crystal, symmetry, case, method, remark, result, measured
anatase (TiO2), -, -, DFT (r2SCAN), -, a-axis length 3.778 Å; c-axis lattice parameter 9.584 Å; crystal density 3.878 g/cc; mean nearest-neighbour distance 1.933 Å; shortest bond length from Ti to its first coordination sphere 1.933 Å; distance from titanium to the furthest atom in its first coordination sphere 1.986 Å, "a = 3.8, c = 9.5 Å (anatase), density = 3.894 g/cm³ (anatase, 298 K, X-ray density from lattice parameters)"
NbTi3O8, Pmm2, -, DFT (r2SCAN), -, a-axis length 3.858 Å; lattice parameter b 6.074 Å; c-axis lattice parameter 8.949 Å; crystal density 2.886 g/cc; mean nearest-neighbour distance 1.873 Å; shortest bond length from Ti to its first coordination sphere 1.794 Å, -
KInHf2O6, P4/mmm, at 5 GPa, DFT (r2SCAN), -, a-axis length 4.025 Å; c-axis lattice parameter 8.032 Å; crystal density 7.744 g/cc; mean nearest-neighbour distance 2.159 Å, -
Ti5Al2C3, R-3m, -, DFT (LDA), -, a-axis length 3.023 Å; c-axis lattice parameter 47.73 Å; crystal density 4.343 g/cc; mean nearest-neighbour distance 2.224 Å; shortest bond length from C to its first coordination sphere 2.042 Å; distance from carbon to the furthest atom in its first coordination sphere 2.159 Å, "a = 3.064, c = 48.23 Å (powder, X-ray diffraction)"
ZnHgSSe, P3m1, at 1 GPa, DFT (r2SCAN), -, a-axis length 4.063 Å; c-axis lattice parameter 6.710 Å; crystal density 6.526 g/cc; mean nearest-neighbour distance 2.410 Å; shortest bond length from Hg to its first coordination sphere 2.548 Å; distance from mercury to the furthest atom in its first coordination sphere 2.627 Å, -
Ti6TaVC4, Cm, at 6 GPa, DFT (PBE), -, a-axis length 10.37 Å; lattice parameter b 5.971 Å; c-axis lattice parameter 5.981 Å; crystal density 6.208 g/cc; mean nearest-neighbour distance 2.064 Å; shortest bond length from Ti to its first coordination sphere 2.070 Å, -
Al4PAs3, Amm2, +2.25% biaxial strain in the (001) plane, DFT (PBE), -, a-axis length 4.107 Å; lattice parameter b 8.212 Å; c-axis lattice parameter 11.10 Å; crystal density 3.226 g/cc; mean nearest-neighbour distance 2.457 Å; shortest bond length from Al to its first coordination sphere 2.429 Å, -
Cs2CrCl4, I4/mmm, -1% biaxial strain in the (001) plane, DFT (PBEsol), -, a-axis length 4.983 Å; c-axis lattice parameter 16.57 Å; crystal density 3.710 g/cc; mean nearest-neighbour distance 2.731 Å; shortest bond length from Cr to its first coordination sphere 2.420 Å; distance from chromium to the furthest atom in its first coordination sphere 2.492 Å, "unstrained Cs2CrCl4 (tetragonal, I4/mmm): a = 5.215, c = 16.46 Å"
SnSiTe, P4/nmm, +1.6% biaxial strain in the (001) plane, r2SCAN+rVV10, -, a-axis length 3.793 Å; c-axis lattice parameter 10.61 Å; crystal density 5.968 g/cc; mean nearest-neighbour distance 2.917 Å; shortest bond length from Te to its first coordination sphere 3.034 Å; distance from tellurium to the furthest atom in its first coordination sphere 3.034 Å, -
EuAgHg, Pnma, -, PBE+U, -, a-axis length 7.677 Å; lattice parameter b 4.949 Å; c-axis lattice parameter 8.574 Å, -
WMoC2, P63/mmc, -, DFT (PBEsol), -, a-axis length 2.896 Å; c-axis lattice parameter 11.34 Å; crystal density 12.24 g/cc; mean nearest-neighbour distance 2.186 Å; shortest bond length from W to its first coordination sphere 2.206 Å; distance from tungsten to the furthest atom in its first coordination sphere 2.206 Å, "a = 2.907, c = 11.372 Å (hexagonal P6_3/mmc, ceramic, X-ray diffraction)"
Pb2ZrTiO6, P4mm, +1% uniaxial strain along [110], DFT (PBE), -, a-axis length 5.692 Å; c-axis lattice parameter 4.389 Å; crystal density 7.584 g/cc; mean nearest-neighbour distance 2.046 Å; distance from zirconium to the furthest atom in its first coordination sphere 2.114 Å; mean transverse normal strain -0.616 %, -
PtPdTe2Se2, Pm, at 1 GPa, DFT (PBE), -, a-axis length 5.019 Å; lattice parameter b 3.946 Å; c-axis lattice parameter 6.841 Å; crystal density 8.760 g/cc; mean nearest-neighbour distance 2.612 Å; shortest bond length from Se to its first coordination sphere 2.575 Å, -
cubic BaSnO3, -, -, DFT (PBEsol), -, a-axis length 4.125 Å; crystal density 7.194 g/cc; mean nearest-neighbour distance 2.233 Å, "a = 4.117 Å (cubic), density = 7.24 g/cm³ (cubic, 298 K)"
SnGe3Si2N8, Pm, +1.5% uniaxial strain along [100], DFT (PBE), -, a-axis length 8.133 Å; lattice parameter b 3.099 Å; c-axis lattice parameter 8.128 Å; crystal density 4.720 g/cc; mean nearest-neighbour distance 1.814 Å; shortest bond length from N to its first coordination sphere 1.754 Å, -
cubic SrTiO3, Pm-3m, +2.4% uniaxial strain along [111], DFT (PBEsol), -, a-axis length 3.913 Å; crystal density 5.090 g/cc; mean nearest-neighbour distance 2.113 Å; shortest bond length from Ti to its first coordination sphere 1.956 Å; distance from titanium to the furthest atom in its first coordination sphere 1.956 Å; mean transverse normal strain -0.567 %, "unstrained SrTiO3 (Pm-3m): density = 5110 kg/m³ (298 K); unstrained SrTiO3 (cubic perovskite, Pm-3m): a = 3.905 Å (single crystal, XRD)"
GeSi5, P3m1, -1% uniaxial strain along [0001], DFT (PBE), -, a-axis length 3.905 Å; c-axis lattice parameter 18.87 Å; crystal density 2.840 g/cc; mean nearest-neighbour distance 2.363 Å; shortest bond length from Si to its first coordination sphere 2.348 Å; distance from silicon to the furthest atom in its first coordination sphere 2.408 Å, -
Mn2CrO4, Cc, -, PBE+U, -, a-axis length 8.374 Å; lattice parameter b 8.559 Å; c-axis lattice parameter 6.086 Å; β (conventional cell) 132.5 °, -
SrPbTi2O6, P4/mmm, -, DFT (PBE), -, a-axis length 3.950 Å; c-axis lattice parameter 7.908 Å; crystal density 6.547 g/cc; mean nearest-neighbour distance 2.134 Å; shortest bond length from Ti to its first coordination sphere 1.962 Å; distance from titanium to the furthest atom in its first coordination sphere 1.992 Å, -
FePtNi6, Fm-3m, +2% biaxial strain in the (111) plane, DFT (PBE), -, a-axis length 7.277 Å; crystal density 10.40 g/cc; mean nearest-neighbour distance 2.545 Å; shortest bond length from Pt to its first coordination sphere 2.545 Å; distance from platinum to the furthest atom in its first coordination sphere 2.600 Å; ε_⊥ (normal to the (111) plane) -1.254 %, -
ZrWC2, P-6m2, -1.2% biaxial strain in the (0001) plane, DFT (PBEsol), -, a-axis length 2.998 Å; c-axis lattice parameter 5.802 Å; crystal density 11.00 g/cc; mean nearest-neighbour distance 2.219 Å; shortest bond length from Zr to its first coordination sphere 2.343 Å; distance from zirconium to the furthest atom in its first coordination sphere 2.343 Å, -
FeCoSi, P-3m1, +1.2% biaxial strain in the (0001) plane, DFT (PBE), -, a-axis length 3.993 Å; c-axis lattice parameter 4.833 Å; crystal density 7.111 g/cc; mean nearest-neighbour distance 2.401 Å; shortest bond length from Si to its first coordination sphere 2.393 Å; distance from silicon to the furthest atom in its first coordination sphere 2.890 Å, -
Sr4Ni9O17, C2, -, PBE+U, -, a-axis length 10.56 Å; lattice parameter b 6.157 Å; c-axis lattice parameter 11.86 Å; β (conventional cell) 98.00 °, -
thiospinel CuV2S4, -, at 3 GPa, DFT (PBEsol), "doubtful: the run may have ended in a false, metastable or unconverged electronic or spin state", a-axis length 9.633 Å; crystal density 4.365 g/cc; mean nearest-neighbour distance 2.225 Å; shortest bond length from V to its first coordination sphere 2.360 Å; distance from vanadium to the furthest atom in its first coordination sphere 2.360 Å; ΔV/V -3.203 %, "CuV2S4 (spinel, Fd-3m) at ambient pressure: a = 9.824 Å, density = 4.12 g/cm³ (X-ray density)"